Formula; Symmetry; Case; Method; Volume [Å³/atom]; experiment
FeSc2TaS6; I-4m2, tetragonal; -; r²SCAN+rVV10; 20; -
Ce3EuErN5; P-3m1; -; r2SCAN; 16; -
Yb3MnAsF5; P63mc, hexagonal; -; r²SCAN+U; 16; -
CdIn2S4; Fd-3m, cubic; -; r2SCAN; 23; volume 22.48 Å³/atom (diffraction)
SbF3; Ama2; -; r2SCAN; 16; volume 16.76 Å³/atom (diffraction)
V3O4; I4132, cubic; -; r2SCAN; 10; -
RbNaLiMn3P3; P4mm, tetragonal; -; r²SCAN+rVV10; 20; -
MoFeGe; F-43m, cubic; -; r²SCAN+rVV10; 14; -
Nb6Si; C2/m, monoclinic; -; r2SCAN; 18; -
Sc2Ge5; R-3m; -; r2SCAN; 21; -
RbNdNb2O6; P1; no spin; r2SCAN; 16; -
Sr3AlWN5; P1, triclinic; -; r2SCAN; 16; -
GaSb2; R-3m, rhombohedral; -; r²SCAN+rVV10; 31; -
In2Se2S; Cc, monoclinic; -; r²SCAN+rVV10; 28; -
NbMoO4; Pca21, orthorhombic; -; r²SCAN+U; 12; -
Mg3Co4Ge3; I4/mmm; -; r2SCAN; 14; -
MgCN2; Cmcm, orthorhombic; -; r²SCAN+rVV10; 12; -
La3CuO5; P-1, triclinic; -; r²SCAN+rVV10; 17; -
CoSi2Bi; Pmmn, orthorhombic; -; r²SCAN+rVV10; 18; -
FeZrF7; P4/mbm; -; r²SCAN+U+rVV10; 13; -
Ti2CoNi; Pm-3m, cubic; -; r2SCAN; 13; -
TiV2O6; Pbcn, orthorhombic; -; r²SCAN+U; 10; -
Pd5CuTe; P4/mmm, tetragonal; -; r2SCAN; 16; -
Ti2MnC2H; P4/nmm, tetragonal; -; r2SCAN; 10; -
AuGeNbO5; P-1, triclinic; -; r2SCAN; 15; -
SrCu2Sn2Bi4; P1; -; r2SCAN; 30; -
CoNi6Ga; P4/mmm, tetragonal; -; r2SCAN; 11; -
Nb4MnFeGe; P2/m, monoclinic; -; r2SCAN; 16; -
Mg4Ni2GeO8; I4/mmm, tetragonal; -; r²SCAN+U; 10; -
TiAgAu2P5; C2/m, monoclinic; -; r²SCAN+rVV10; 17; -
CoPd2Zn3; P4/mmm, tetragonal; -; r2SCAN; 13; -
Ca2CuO3; Immm; -; r²SCAN+U; 12; volume 12.56 Å³/atom (diffraction)